Computed values

[PET-OMAD-S (machine-learned potential)] Li6CuAl (P-6m2): bulk modulus B0 = 25 GPa
[LDA] PtPdSe2S2 (Pc), isolated sheet, 1 layer (remark: doubtful): effective mass of electrons = 0.96 m_0
[LDA] ordered InSe0.5S0.5 (R3m), isolated sheet, 2 layers: E_vac − E_CBM = 4.81 eV
[PBE] Si3C (P3m1), point defect V_Si (q = 0) (site 8 of 9), 36-atom cell: displacement d_max of the most displaced host atom = 0.503 Å
[PBEsol] Zn4S3Te (Amm2): mean atomic volume = 21.3 Å³ per atom
[PBEsol] Li3TaO4 (Pmn21), neutral Ta interstitial, 32-atom cell: calculated largest Eg near the Fermi energy = 2.960 eV, calculated energy of the lowest unoccupied state relative to the highest occupied state = 0.336 eV [lab value: undoped Li3TaO4 (alloy, Fm-3m): band gap = 4.65 eV]
[r2SCAN] ZrTiHf2C2N2 (P4/mmm), point defect V_C (q = 0), 32-atom cell: mean density of states in a window of roughly ±0.4 eV centred on EF = 0.286 states/eV per atom
[LDA] Ag4WO4 (I4/mmm), (001) face, 7.3 Å film: E_vac − E_CBM = 5.25 eV
[PBE] tungsten dinitride (WN2) (P63/mmc), (11-20) face, 4.4 Å film (remark: doubtful: it includes the strain energy of another functional's geometry): surface energy per unit area = 3.38 J m⁻²
[PBEsol] Fe2CoAu (Pmmm), (110) surface, 8.5 Å film: avg. NN distance rNN = 2.457 Å, slab thickness between the outermost nuclei = 6.779 Å, shortest interatomic distance = 2.347 Å
[PBE] GaAlPSb (R3m) (remark: doubtful: it includes the strain energy of another functional's geometry): ΔEf = -0.13 eV atom⁻¹
[PBEsol] YIn2N3 (P-3m1), neutral N vacancy (next to 6 In), 24-atom cell, from the pure elements: energy of formation = 1.61 eV
[SevenNet-l3i5 (machine-learned potential)] hcp Sc (P63/mmc), (10-10) surface, 14.4 Å film: surface energy per unit area = 1.22 J m⁻²
[PBEsol] InGaAl2As2Sb2 (Fmm2) (remark: doubtful: the gap is so narrow that the bands may be inverted): effective mass of electrons = 0.12 m_0
[LDA] Ge2BiSbTe5 (Cm), (010) surface, 9.1 Å film (remark: doubtful: it includes the strain energy of another functional's geometry): surface energy per unit area = 0.29 J m⁻²
[PBEsol] hexagonal diamond tin, (0001) face, 18.9 Å film, hydrogen-capped: slab thickness between the outermost non-H nuclei = 15.95 Å, d_min (non-H atoms only) = 2.804 Å